DFT-PBEsol predicts that SnMn3C in Pm-3m, no. 221 (+2.4% biaxial strain in the (111) plane, other dimensions held) has a magnetization M of 0.65 μ_B/atom. As measured, unstrained SnMn3C (cubic antiperovskite, Pm-3m) has a saturation moment per atom of 0.234 μB (powder, 5 K, SQUID magnetization).
DFT-PBE gives MgCd4ZnTe6 in Cm (+0.5% biaxial strain in the (001) plane) a calculated bandgap of 0.84 eV.